[PBEsol] MoW4Si10 (Fmmm), Ti dopant on a W site (Ti_W) (site 1 of 2), 1 in 12: substitutional energy = -0.33 eV
[r2SCAN] ZnMg2O3 (P2_1/m), neutral vacant O site (Va_O) (next to 3 Mg and 3 Zn), 24-atom cell: average outward breathing displacement of the defect's nearest neighbours = -0.047 Å, largest displacement of a host atom = 0.324 Å
[PBEsol] InScLi2O4 (I-4m2): total (electronic + ionic) dielectric constant = 25.2
[r2SCAN] HfTa4C5 (R-3m), Zr substituting for Hf, 1 in 4: substitutional energy = 0.16 eV
[HSE03] Ge2AsP, Si dopant on an As site (Si_As) (site 3 of 3) in a sheet, 11.1% Si (remark: doubtful): ionization potential = 5.68 eV
[PET-MAD-S 1.6 (machine-learned potential)] γ-CuTi (P4/nmm), (100) face, 7.8 Å film: γ_surf = 2.35 J m⁻²
[PET-OMAD-S (machine-learned potential)] PtGe2 (Pnnm): average volume per atom = 17.4 A^3/atom [observed: volume = 17.39 Å³/atom (diffraction)]
[PBE] In3AlMg4 (R-3m) (remark: doubtful: it includes the strain energy of another functional's geometry): ΔE_mix vs. R-3m MgAl and R-3m MgIn = 19.66 meV atom⁻¹
[PBEsol] Fe (Fm-3m), (111) face, 9.8 Å film (remark: doubtful): density of states N(E) averaged over approximately EF ± 0.2 eV = 1.816 states/eV per atom
[PBEsol] ilmenite TiCdO3: total (electronic + ionic) dielectric constant = 21.6 [observed: static permittivity = 20 (powder, along c, infrared reflectance)]
[r2SCAN] GeCrTe3 (R-3), two-dimensional structure, 2 layers: maximum spin magnetic moment on a single atom = 3.298 Bohr magnetons
[PBEsol] Zn2Mg2S3Se (P3m1), (11-20) face, 7.9 Å film: ionization potential = 6.12 eV
[PBE] TaSi3C4 (P3m1), (11-20) face, 7.9 Å film: WF = 4.17 eV
[MACE-MPA-0 (machine-learned potential)] Al2AgCo (P4mm): ΔEf = -0.12 eV atom⁻¹
[PBE] Al5GaN6 (Cm), neutral vacant N site (Va_N) (site 3 of 6), 36-atom cell, from the pure elements: formation enthalpy = 5.84 eV
[LDA] AlZr2N MAX phase (remark: doubtful: it includes the strain energy of another functional's geometry): ΔEf = -1.38 eV atom⁻¹
[PBEsol] LaCu2 (P6/mmm): density of states N(E) averaged over approximately EF ± 0.2 eV = 0.598 states/eV per atom, average electron speed at the Fermi level = 5.511 10⁵ m/s
[GFN1-xTB (tight binding)] Al3Ga2InP6 (P31m): modulus of rigidity (Hill average) = 34.41 GPa, Young's modulus (Voigt–Reuss–Hill average) = 88.86 GPa, maximum zone-centre vibrational frequency of the computational cell = 374.0 cm^-1, ΔE_mix vs. P3m1 InAlP2 and P3m1 GaAlP2 = -41.16 meV atom⁻¹, VRH Poisson's ratio = 0.291, HV (empirical estimate) = 5.196 GPa
[PBEsol] Ta2Zr3C5 (C2/m), Na dopant on a Zr site (Na_Zr) (site 2 of 2), 1 in 9: density of states N(E) averaged over approximately EF ± 0.4 eV = 0.214 states/eV per atom
[LDA] Al2Mg, (11-20) thin film, about 7 Å thick ({110} on the underlying cubic axes), with Sn for the outermost Al: WF = 3.88 eV
[r2SCAN] VTiHfN3 (P3m1), neutral vacant Hf site (Va_Hf), 24-atom cell: density of states N(E) averaged over approximately EF ± 0.4 eV = 0.395 states/eV per atom
[PBEsol] CrTa3Se8, As dopant on a Se site (As_Se) (site 3 of 4) in a sheet, 1 in 24: WF = 4.95 eV
[PBE] Al3GaTi4 (Pmmm), Zr dopant on a Ti site (Zr_Ti), 1 in 16: substitutional energy = 0.05 eV
[PBE] chalcopyrite ZnGeP2 (I-42d), neutral Ge vacancy, 32-atom cell, from the pure elements: formation enthalpy = 4.10 eV
[rev-vdW-DF2] WTaGe2Si2, (100) thin film, about 8 Å thick (on the ordered crystal's own axes), with Zr for the outermost Ge (remark: doubtful): density of states N(E) averaged over approximately EF ± 0.2 eV = 0.599 states/eV per atom
[PBE] PbFCl-type PrOCl (P4/nmm): average volume per atom = 18.8 A^3/atom [observed: volume = 18.63 Å³/atom (diffraction)]
[r2SCAN] Ge2SiC (P-4m2), P dopant on a Si site (P_Si), 1 in 8: substitutional energy = -0.35 eV
[LDA] anatase-type ZrO2, (001) face, 5.4 Å film: ionization potential = 6.22 eV
[PBE] GaInO3 (R3c): calculated bandgap = 1.78 eV [observed: GaInO3 (β-Ga2O3 type, C2/m): band gap = 3.3 eV (approximate)]
[PBE+D3(BJ)] CdCl2 (R-3m), Sb dopant on a Cd site (Sb_Cd), 8.33% Sb: lattice constant a = 3.920 Å, c-axis length = 17.46 Å, average nearest-neighbor distance at the 6-coordinate dopant site = 2.870 Å, change in average atomic volume = 1.974 %
[LDA] β-FeB (Pnma): density of states N(E) averaged over approximately EF ± 0.2 eV = 0.832 states/eV per atom, spin polarization near the Fermi level = -77.27 %, maximum spin magnetic moment on a single atom = 1.112 Bohr magnetons [observed: ordered moment = 1.1 μB (for Fe, 4 K, magnetisation)]
[rev-vdW-DF2] ScIn2AlGa2N6 (Cm): average electron effective mass = 0.17 m0